Calculated properties

* ZrSiC2 (space group P63mc): GGA-PBEsol (remark: doubtful) orientationally averaged electronic relative permittivity εr,∞ 18.09
* ordered W0.5Mo0.5(100) surface (space group No. 65), 6.3 Å film: rVV10 work function 4.36 eV
* CuGaSSe (space group I212121), neutral Ga-on-S antisite, 32-atom cell: GGA-PBEsol calculated E_gap (HOMO-LUMO) 0.000 eV
* N2 Ta1 W1(100) surface (space group No. 31), 6.1 Å film: r²SCAN (remark: doubtful: it includes the strain energy of another functional's geometry) surface energy γ 1.01 J m-2
* Mo1 S1 Se1 (space group No. 187): PBE0 calculated largest Eg near the Fermi energy 1.902 eV, calculated E_gap (HOMO-LUMO) 1.902 eV; vs expt.: Mo1 S1 Se1 (P3m1): optical gap = 1.68 eV (film, 1 layer, photoluminescence)
* Cl1 I2 Na3 (space group No. 15): SevenNet-0 (machine-learned potential) VRH shear modulus G 8.42 GPa, VRH Young's modulus 21.59 GPa, highest zone-center phonon frequency of the computed cell 164.2 cm-1, formation energy referenced to the Fm-3m phases of NaCl and NaI 26.04 meV atom⁻¹, isotropic Poisson ratio (VRH) 0.281, isotropic aggregate VP 2.932 km s⁻¹
* alpha-lithium gallate, neutral H interstitial defect, 28-atom cell, from the pure elements: SevenNet-l3i5 (machine-learned potential) defect formation energy 1.56 eV
* Cd1 Mg2 O3 (space group No. 139): GGA-PBE calculated Eg 1.23 eV
* Ba1 Cl1 Sb1(010) surface (space group No. 9), 5.3 Å film: HSE (remark: doubtful: the cells may differ in a second way, such as a distortion that only some of them made, so their differences needn't come from the stated change) electron affinity χ 3.84 eV
* Bi1 O2 Y2(100) surface (space group No. 139), 5.8 Å film: SevenNet-0 (machine-learned potential) surface energy γ 0.72 J m-2
* ZrTiN2 (space group P-6m2), (11-20) surface, 4.6 Å film: PET-MAD-S 1.6 (machine-learned potential) surface energy γ 2.68 J m-2
* LaY2LuO6 (space group P3m1), (11-20) surface, 7.4 Å film: RPBE (remark: doubtful: it includes the strain energy of another functional's geometry) surface energy γ 1.05 J m-2
* F6 Pd1 Pt1(11-20) surface (space group No. 148), 13.2 Å film: r²SCAN E_vac − E_VBM 8.32 eV
* CsIO3 (space group R3m), neutral O interstitial, 35-atom cell: GGA-PBEsol calculated largest Eg near the Fermi energy 1.942 eV, calculated E_gap (HOMO-LUMO) 1.942 eV; vs expt.: undoped CsIO3 (R3m): band gap = 4.2 eV (powder)
* A15 Nb3Sn (space group Pm-3n), Cd substituting for Sn, 1 in 8: LDA (remark: doubtful: it includes the strain energy of another functional's geometry) energy of substitution 1.56 eV
* molybdenum(110) surface, 15.7 Å film: r²SCAN work function 4.56 eV; vs expt.: work function = 4.95 eV ((110) face)